With HSE, we obtain for KLiO [P4/nmm] a calculated band gap Eg of 4.88 eV.
With MS0, we obtain for Ca3GaN3 [P4/mmm] a calculated band gap Eg of 0.00 eV.
Calculations on SrZn2Al2 [Fmmm] with HSE yield a calculated band gap Eg of 0.00 eV.
Calculations on AgCNS [Pnnm] with DD-RSH-CAM yield a calculated band gap Eg of 4.97 eV. In the lab, AgCNS (C2/c) shows a band gap of 3.4 eV (powder, nanostructure, diffuse reflectance).
Calculations on MgGaAlSeS2Te [P1] with HISS yield a calculated band gap Eg of 3.42 eV.
Calculations on Pd4SnBi [F-43m] with PBEsol+DMFT yield a calculated band gap Eg of 0.00 eV.
With r2SCAN+SOC, we obtain for La2GaAl2Ge [P-6m2] (ε_biax = +0.5% in the (0001) plane) a calculated band gap Eg of 0.00 eV.
With HSE, we obtain for rutile-type RuO2 (shear strain of +5.4% between the [110] and [001] directions) a calculated band gap Eg of 0.00 eV. When unstrained RuO2 (rutile, P42/mnm) is measured, the band gap is 0 eV (metallic, no gap).
Calculations on MgCN2 [R-3m] with HSE yield a calculated band gap Eg of 5.08 eV.
With r2SCAN+rVV10, we obtain for ScAlGe [I4/mmm] a calculated band gap Eg of 0.00 eV.
Calculations on Ir3Li [P4/mmm] (same cell size and shape as Ir3Zn) with MN12-SX yield a calculated band gap Eg of 0.00 eV.
Calculations on Ga3AlSeTeS4 [Cm] with HISS yield a calculated band gap Eg of 0.82 eV.
With HISS+SOC, we obtain for AlSbO4 [P21] a calculated band gap Eg of 6.18 eV.
Calculations on CsRbLi4Cl6 [C2/m] with evGW0@r2SCAN yield a calculated band gap Eg of 8.32 eV.
Calculations on LiHgBiF6 [P3] with GW (G0W0 from HSE06) yield a calculated band gap Eg of 6.06 eV.
Calculations on wurtzite GaP (-2.25% (11-20) biaxial strain, out-of-plane dimension fixed) with DD-RSH-CAM yield a calculated band gap Eg of 1.87 eV. Experimentally, GaP (wurtzite, P63mc) has a band gap of 2.13 eV (nanostructure, 4 K).
Calculations on LaFeGa5 [P4/mmm] (same cell size and shape as ScFeGa5) with vdW-DF-cx yield a calculated band gap Eg of 0.00 eV.
With HSE, we obtain for Ga2Al3P3As2 [Imm2] a calculated band gap Eg of 2.14 eV.
Calculations on Janus SnSSe [P3m1] with PBEsol+D3(BJ) yield a calculated band gap Eg of 0.84 eV. In experiments on SnSSe (alloy, P-3m1), the band gap is 1.59 eV (nanostructure, diffuse reflectance).
With GW (G0W0 from r2SCAN), we obtain for VCr3S6 [R-3] (remark: not the ground state) a calculated band gap Eg of 1.09 eV.
Calculations on CsZnSbBr5Cl [P1] with r²SCAN yield a calculated band gap Eg of 3.31 eV.
Calculations on Ta2RuAl [Immm] (on the lattice of Mo2RuAl) with r²SCAN yield a calculated band gap Eg of 0.00 eV.
Calculations on Co3PtMn4 [Im-3m] with HSE yield a calculated band gap Eg of 0.00 eV.
Calculations on LaHfGe [P4/nmm] with r2SCAN+SOC yield a calculated band gap Eg of 0.00 eV.
Calculations on InGaPSb [P3m1] with r²SCAN yield a calculated band gap Eg of 0.00 eV.
With HSE, we obtain for K2Li4LaAcAs4 [C2/m] a calculated band gap Eg of 1.50 eV.
With PBE0, we obtain for ZnSnAs2 [I-42d] (on the lattice of ZnSnP2) a calculated band gap Eg of 1.87 eV. Experimentally, unstrained ZnSnAs2 (I-42d) has a band gap of 0.7 eV (polycrystal, thermal gap from Arrhenius slope of high-temperature conductivity).
Calculations on hexagonal La2O3 [P-3m1] (-3% uniaxial deformation along [11-20]) with DD-RSH-CAM yield a calculated band gap Eg of 6.38 eV. In experiments on unstrained La2O3 (P-3m1), the band gap is 5.5 eV (optical edge).
With HSE, we obtain for CaSiTeO6 [P-6c2] a calculated band gap Eg of 5.36 eV.
Calculations on HfSi2GeO8 [Cmm2] (at p = 1.5 GPa) with r2SCAN-L yield a calculated band gap Eg of 3.00 eV.
With HSE, we obtain for CaCu2P [I-4m2] a calculated band gap Eg of 0.00 eV.
Calculations on Ca4Co2NiPtN4 [Fmmm] with r2SCAN+rVV10 yield a calculated band gap Eg of 0.00 eV.